DFT results

Task: estimate the r2SCAN result for Ce₃In (space group Pm-3m).
Answer: formation energy per atom -0.3 eV/atom

Q: What does r²SCAN+D4 give for GeAs (space group P6₃mc)?
A: The theoretical difference between the minimum direct gap and the fundamental band gap of the freestanding monolayer is 0.48 eV, the ionisation energy of a free-standing layer is 5.44 eV, the work function difference ΔΦ between the two faces of a free-standing layer is 0.13 eV, the theoretical band gap increase from bulk to freestanding monolayer is 1.28 eV and the net sheet magnetisation of a free-standing layer is 0 μB per nm².

Task: estimate the derived from a Pourbaix diagram (r²SCAN+rVV10, with tabulated energies of ions and oxides) result for Mo₃SeS₃ (space group R-3).
Answer: max. ΔG_pbx per Mo atom (pH 0, −0.2 to 0.2 V) 0.62 eV

Task: estimate the HSE06 result for Li₂CuN (space group P6/mmm).
Answer: theoretical smallest direct band-gap energy E_g,dir 1.16 eV, crystal density 3.53 g/cm³ and ΔE vs. competing phases 15 meV per atom